DFT results

According to DFT-LDA, wurtzite GaN in P63mc has a G_Hill of 110.8 GPa, a VRH-averaged elastic modulus E of 280.1 GPa, an elastic constant C11 of 356.9 GPa, an elastic constant C12 of 135.2 GPa and an elastic constant C13 of 97.85 GPa. In experiments on it, the shear modulus is 121 GPa (wurtzite, single crystal, indentation), the Young's modulus is 287 GPa (wurtzite), the C11 is 359.4 GPa (wurtzite, single crystal, 303 K, resonant ultrasound spectroscopy with laser-Doppler interferometry), the C12 is 145 GPa (wurtzite, single crystal, bulk) and the C13 is 106 GPa (wurtzite). According to CHGNet 0.3.0 (machine-learned potential), gallium phosphide (GaP) in R3̄m (-2.4% biaxial strain in the (10-10) plane) has a volume of 21 Å^3/atom. In the lab, unstrained GaP (F-43m) shows a volume of 20.24 Å³/atom (diffraction). According to DFT (PBEsol), ZrTi₅N₆ in C2/m (+1% biaxial strain in the (001) plane) has a calculated energy gap of 0.0 eV. At the GW (G0W0@PBE) level, rock-salt thallium iodide (+0.5% biaxial strain in the (001) plane) shows a calculated energy gap of 3.4 eV. Experimentally, unstrained TlI (Cmcm) has a band gap of 2.79 eV. According to DFT (PBEsol), MoRu₂Co₃ in P3m1 has a lattice constant a of 2.636 Å, a c of 12.21 Å, a ρ_calc of 10.73 g/cm^3 and a ⟨dNN⟩ of 2.498 Å. According to PET-MAD-S 1.6 (machine-learned potential), cubic perovskite cesium magnesium fluoride has an E_form of -3.5 eV/atom. At the SevenNet-0 (machine-learned potential) level, Mg₂Sb in Fm3̄m shows a bulk modulus B0 of 36 GPa. At the DFT (r2SCAN) level, Pb₃Cl₅Br in Cmc2₁ (at 4.5 GPa) shows a ρ_calc of 6.356 g/cm^3, a ⟨dNN⟩ of 2.878 Å and an average Cl-site bond length (first coordination sphere) of 3.200 Å. At the DFT-LDA level, a two-dimensional (2D) nanosheet of mercuric iodide (HgI₂) shows an electron band mass of 0.43 mₑ. According to DFT (PBE), Ba2ZrRuO6 in Fm-3m (-1% biaxial strain in the (001) plane) has an electronic density of states near the Fermi level (within about 0.2 eV) of 0.264 states/eV per atom, a spin polarization near the Fermi level of -97.32 %, a largest atomic spin magnetic moment of 1.389 μB, an energy difference ΔE with respect to the unstrained lattice of 3.278 meV per atom and an average in-plane stress (σxx + σyy)/2 (tensile > 0) of -3.580 GPa. According to AM05, ordered Ge₂.₅Si₀.₅C in R3m (+2% biaxial strain in the (0001) plane, other dimensions held) has an energy difference ΔE with respect to the unstrained lattice of 8.318 meV per atom and an average in-plane stress (σxx + σyy)/2 (tensile > 0) of 3.821 GPa. According to DFT (PBE), PbHg2ZnTe4 in Pmm2 (-0.5% biaxial strain in the (001) plane) has a volume of 38 Å^3/atom. According to DFT (PBEsol), LiSbS₂ in P3̄m1 (remark: doubtful) has an electron band mass of 0.24 mₑ. According to rev-vdW-DF2, CdSiAsCl in P3m1 (at 4 GPa) has a volume of 23 Å^3/atom. According to optB88-vdW, ordered In₀.₅Ga₀.₅P in Pmn2₁ (-2.25% biaxial strain in the (001) plane) has a calculated energy gap of 0.7 eV. Experiment gives In0.5Ga0.5P (phase not stated) a band gap of 1.83 eV (p-type). At the PET-MAD-S 1.6 (machine-learned potential) level, Ti₅SiN₈ in R3̄m shows a lowest ω_opt(Γ) (< 0 if imaginary) of 25.47 cm⁻¹. According to DFT (PBEsol), lithium chloride (LiCl) in P6₃mc (-0.8% biaxial strain in the (0001) plane) has a static dielectric constant κ of 5. In the lab, unstrained LiCl (Fm-3m) shows a static permittivity of 10.62. At the revPBE level, YBi₂ in Cmce (remark: doubtful: it includes the strain energy of another functional's geometry) shows an E_form of -0.5 eV/atom. According to DFT-LDA, titanium arsenide (TiAs) in Fm3̄m (on the lattice of ZrAs) has an electronic density of states near the Fermi level (within about 0.2 eV) of 0.935 states/eV per atom, a mean Fermi speed of 3.782 10⁵ m/s, a G_Hill of 48.05 GPa, a VRH-averaged elastic modulus E of 114.8 GPa, an elastic constant C11 of 145.6 GPa and an elastic constant C12 of 21.17 GPa. At the WC level, B2 CoFe in Pm3̄m (-3% uniaxial strain along [110]) shows an electronic density of states near the Fermi level (within about 0.2 eV) of 0.732 states/eV per atom, a mean Fermi speed of 3.427 10⁵ m/s, a spin polarization near the Fermi level of -61.34 % and a largest atomic spin magnetic moment of 2.766 μB. In experiments on unstrained CoFe (ordered CsCl type, Pm-3m), the ordered moment is 3.05 μB (for Fe, approximate). According to DFT (PBEsol), iron chromite (FeCr₂O₄) in Fd3̄m has a volume of 10 Å^3/atom. In the lab, it shows a volume of 10.50 Å³/atom (diffraction). At the DFT (PBE) level, Li₂SnN₂ in P3̄m1 shows a G_Hill of 85.41 GPa, a VRH-averaged elastic modulus E of 204.8 GPa, an elastic constant C11 of 264.1 GPa, an elastic constant C12 of 74.40 GPa and an elastic constant C13 of 46.62 GPa. At the r²SCAN+rVV10 level, ThFe2 in Fd-3m (at 6 GPa) shows a volume of 16 Å^3/atom. In the lab, ThFe2 (I4/mmm) at ambient pressure shows a volume of 26.69 Å³/atom (diffraction). At the PBE+D3(BJ) level, Sr₃Fe₂O₅I₂ in I4/mmm shows a calculated energy gap of 0.0 eV. According to DFT (r2SCAN), 1H-CaAlSi in P-6m2 (+1.5% biaxial strain in the (0001) plane, other dimensions held) has an electronic density of states near the Fermi level (within about 0.2 eV) of 0.321 states/eV per atom, a mean Fermi speed of 6.916 10⁵ m/s, an energy difference ΔE with respect to the unstrained lattice of 6.239 meV per atom and an average in-plane stress (σxx + σyy)/2 (tensile > 0) of 3.044 GPa. According to DFT (r2SCAN), BST50 (BaSrTi₂O₆) in Fm3̄m (+1.5% biaxial strain in the (001) plane, other dimensions held) has a ⟨dNN⟩ of 2.159 Å, a min. Ba–1NN distance of 2.819 Å and a maximum distance from Ba to its first-shell neighbors of 2.840 Å. According to DFT-LDA, WN in P63mc has an electronic density of states near the Fermi level (within about 0.4 eV) of 0.382 states/eV per atom. According to rSCAN, Pb₃Hf₂SnO₉ in Pm (on the lattice of Pb3Ti2SnO9) (remark: doubtful) has an electron band mass of 0.33 mₑ. According to DFT (PBE), IrPd₂NiGe₂ in P4̄m2 (-2.4% uniaxial strain along [100]) has a volume of 15 Å^3/atom. At the DFT (PBE) level, Ta₃Nb₄N₇ in I4/mmm (I4/mmm order with 38% unlike pairs) shows an E_form of -1.0 eV/atom. According to DFT (PBE), AgCuAu₂Sn₂ in Immm (-1% biaxial strain in the (010) plane) has an electronic density of states near the Fermi level (within about 0.2 eV) of 0.349 states/eV per atom and an average in-plane stress (σxx + σyy)/2 (tensile > 0) of -1.072 GPa. According to DFT (PBE), In₃Sc₃B₂N₈ in P3m1 has a ρ_calc of 4.838 g/cm^3, a ⟨dNN⟩ of 1.924 Å, a lattice constant a of 3.357 Å, a c of 21.56 Å and an average Sc-site bond length (4 nearest neighbors) of 2.081 Å.